First-principles data

Zr3Ru3V2Si (P-6) / PET-MAD-S 1.6 (machine-learned potential) / K_0: 169 GPa
CoCu (C2/m) / PBEsol / mean atomic volume: 10.9 Å³ per atom
TaWMo2P4 (Pmm2) / r2SCAN / lattice constant a: 3.212 angstrom / unit-cell parameter b: 3.254 angstrom / unit-cell edge length c: 11.32 angstrom
cadmium telluride, (10-10) film, around 12 Å in thickness / LDA / electron affinity (EA): 4.31 eV
MgZnO2 (C2/m) / LDA / computed VBM–CBM gap: 1.84 eV [measured: MgZnO2 (alloy, P63mc): band gap = 4.5 eV (film)]
MnZn(110) (Pm-3m), 4.2 Å slab / PBEsol / surface formation energy: 1.85 J m-2
Al4Hf3C6 (R-3m) / PBEsol / electronic density of states near the Fermi level (within about 0.4 eV): 0.139 states/eV per atom
CuPt-ordered InAs0.5Sb0.5(11-20) (R3m), 4.5 Å slab / PBEsol / mean nearest-neighbour distance: 2.648 angstrom / height difference between the highest and lowest nuclei in the film: 3.100 angstrom / shortest interatomic contact: 2.594 angstrom
tin monoxide (Pmn21), sheet, 3L / r2SCAN+rVV10 / hole effective mass (harmonic mean over directions): 2.220 m₀
MnP-type nickel germanide / PBEsol / formation enthalpy: -0.38 eV per atom
NbRuO4 (P21/c) / rSCAN (remark: doubtful: it includes the strain energy of another functional's geometry) / formation enthalpy: -1.89 eV per atom
Ga8Se7S (P3m1), neutral Se vacancy (site 3 of 7), 48-atom cell, from the pure elements / PBE+D3(BJ) / defect formation energy: 2.77 eV
Cu3Ag (P4/mmm), at a (001) biaxial strain of -2% / PBEsol / electronic density of states near the Fermi level (within about 0.4 eV): 0.286 states/eV per atom
SiGe7 (P-43m) / r2SCAN / formation enthalpy: 0.01 eV per atom
Sn2GeSe6, sheet / MACE-MPA-0 (machine-learned potential) / formation enthalpy: -0.27 eV per atom
Ge3N4 (I-43d) / PBEsol / computed maximum gap around the Fermi energy: 1.484 eV / computed highest occupied to lowest unoccupied eigenvalue gap: 1.484 eV